## Fe₃Co₄Ni₅ in P2/m, #10
MEAM (force field) results
remark: without LO-TO splitting
top zone-centre optical mode: 304 cm⁻¹

## Ba2TiZrO6 in P4/mmm, +2% uniaxial strain along [100]
rigid-ion Morse (force field) results
V/N: 13.9 A^3/atom

## WFe2Al in Fm-3m
GGA-PBEsol results
remark: not the ground state
total magnetic moment per atom: 0.22 μB/atom

## CrVMoN₃ in P3m1, #156, at 4.5 GPa
GGA-PBE results
remark: doubtful
cell parameter a: 2.937 Å
unit-cell edge length c: 7.348 Å
ρ_calc: 7.290 g/cm^3
average distance from each atom to its closest neighbor: 2.062 Å
mean bond length between the Cr site and its 6 nearest neighbours: 2.047 Å

## Pb₃ZrTi₂O₉ in P4mm, #99
rev-vdW-DF2 results
formation energy: -2.58 eV/atom

## rutile-type magnesium fluoride, -0.8% strain applied along the [110] axis
GW (G0W0 from PBE) results
computed band gap Eg: 11.15 eV
measured: unstrained MgF2 (P42/mnm): band gap 12.4 eV (reflectance)

## magnetite (Fe3O4) in Fd-3m
r²SCAN results
average DOS within approximately ±0.4 eV of the Fermi level: 0.469 states/eV per atom
maximum atom-resolved spin moment: 3.837 μ_B
measured: ordered moment 3.6 μB (single crystal, for Fe, 298 K, B (octahedral) site, possibly 1.2% Ti, room temperature uncertain)

## ZnSnS₃ in R3c, #161
LAK results
remark: doubtful: it includes the strain energy of another functional's geometry
E − E(P3m1): 61.33 meV atom⁻¹

## Mn₂FeNi in P4/mmm, #123
SevenNet-l3i5 (machine-learned potential) results
remark: doubtful: it relaxed to a cell whose proportions differ from the given one's by over 8%
lowest optical-branch frequency at the BZ center (negative for an imaginary mode): 105.2 cm⁻¹

## La2Pd2GaAs in Imm2
optB88-vdW results
V/N: 23.5 A^3/atom

## B3 aluminum phosphide, (111)-plane biaxial strain: +1.6%, cell clamped out of plane
HSE results
computed lowest direct bandgap: 3.639 eV
measured: unstrained AlP (zincblende, F-43m): smallest direct gap 3.63 eV (4 K, optical)

## ordered Ta₀.₅Nb₀.₅P in Cc, #9
PET-MAD-S 1.6+D3(BJ) (machine-learned potential) results
Hill-averaged shear modulus GH: 102.1 GPa
Young's modulus (Voigt–Reuss–Hill average): 255.6 GPa
highest Gamma-point phonon wavenumber of the calculated cell: 414.6 cm⁻¹
relative energy E_rel (reference: Pc ordering): -1.333 meV atom⁻¹

## Ti₂NbCP₂ in P3m1, #156
GGA-PBE results
average DOS within approximately ±0.2 eV of the Fermi level: 0.593 states/eV per atom

## NbOsCo₃Cu₃ in P4̄m2, #115
GGA-PBEsol results
average DOS within approximately ±0.2 eV of the Fermi level: 1.091 states/eV per atom
spin polarisation of the electronic states near the Fermi level: -16.12 %
maximum atom-resolved spin moment: 0.881 μ_B

## CdPbO₂ in P2₁/m, #11
rSCAN results
computed lowest direct bandgap: 1.309 eV

## copper indium oxide in P4mm, #99, at 8 GPa
PET-OMat-S (machine-learned potential) results
V/N: 11.6 A^3/atom
measured: CuInO2 (R-3m) at ambient pressure: volume 13.60 Å³/atom (diffraction)